Simulation summary

Compound, Space group, Functional, Volume [Å³/atom], experiment
Cl6 Hg1 Rb2 Zn2, "P1̄, no. 2", r2SCAN+rVV10, 29.9, -
Cs1 F1 O2 Se1, "P2₁/m, no. 11", r2SCAN+rVV10, 21.8, -
Cs2 In1 Sc1 Te4, "Fddd, no. 70", r2SCAN+rVV10, 43.3, -
ZrAl3-type Pd₃Tl, "I4/mmm, no. 139", DFT (r2SCAN), 16.5, -
Al1 Mo4 Se4 Te4, "F4̄3m, no. 216", DFT (r2SCAN), 23.9, -
Ir3 La3 Si1, "C2/m, no. 12", DFT (r2SCAN), 23.1, -
Ba2 Ir4 Sn5, "Cmcm, no. 63", DFT (r2SCAN), 24.4, -
γ-Ga, "Cmcm, no. 63", DFT (r2SCAN), 18.2, "volume = 18.63 Å³/atom (220 K, diffraction)"
Hf2 Mo1 Pt1, "Fm3̄m, no. 225", DFT (r2SCAN), 17.8, -
Ca2 Ga2 Mg3, "C2/m, no. 12", DFT (r2SCAN), 24.6, -
Ni2 Pd1 Y2, "Immm, no. 71", DFT (r2SCAN), 18.4, -
Mn2 O9 Ra3 Ru1, "R3m, no. 160", r2SCAN+U, 14.1, -
B7 Li5 O14 Rb2, "Ama2, no. 40", DFT (r2SCAN), 10.9, "volume = 10.79 Å³/atom (296 K, diffraction)"
Rb2MnF4, I4/mmm, r2SCAN+U, 17.8, -
As2 Ti1, "I4/mcm, no. 140", DFT (r2SCAN), 17.4, -
CaPd5Ga2, Immm, DFT (r2SCAN), 17.3, -